B3LYP+D4 run on CdHgTe2 (space group P3m1), (11-20) surface, 9.2 Å film finished: ionization potential (IP) = 5.75 eV
DFT (LDA) run on ordered GaSe0.5S0.5 (space group R3m, #160), 2D slab, 1 layer thick (remark: doubtful) finished: ionization potential (IP) = 6.26 eV
PBE+D3(BJ) run on MnBiSbTe4 (space group R3m, #160), 2D slab, 2 ML finished: ionization potential (IP) = 4.38 eV
LAK run on ordered PbS0.5Se0.5(100) surface (space group P4/nmm, #129), d_slab = 8.5 Å finished: ionization potential (IP) = 4.72 eV
PBE0@PBE run on As2Se3, neutral V_Se defect (site 2 of 3) in a sheet, supercell size: 30 atoms (remark: doubtful) finished: ionization potential (IP) = 5.38 eV
DFT-PBE run on CsRbPtCl6(110) surface (space group F-43m, #216), d_slab = 14.7 Å finished: ionization potential (IP) = 6.77 eV
HSE06@PBE run on BiSbSeTe2 (space group C2/m), sheet, 1 layer finished: ionization potential (IP) = 5.30 eV
DFT-PBE run on ordered Hf0.5Zr0.5O2(010) surface (space group P21/m, #11), d_slab = 7.1 Å finished: ionization potential (IP) = 5.79 eV
HSEsol run on ScInO3(0001) surface (space group R-3, #148), d_slab = 19.1 Å finished: ionization potential (IP) = 7.25 eV
LDA+U run on CdCl2-type NiCl2 (space group R-3m), sheet, 1 layer finished: ionization potential (IP) = 7.72 eV
AM05 run on In2Ga2AlAs5(11-20) surface (space group R3m, #160), d_slab = 6.2 Å finished: ionization potential (IP) = 4.94 eV
PBE+D4 run on AlSb (space group F-43m), (110) surface, 8.7 Å film finished: ionization potential (IP) = 4.96 eV; vs experiment: ionisation energy 5.22 eV ((110) face)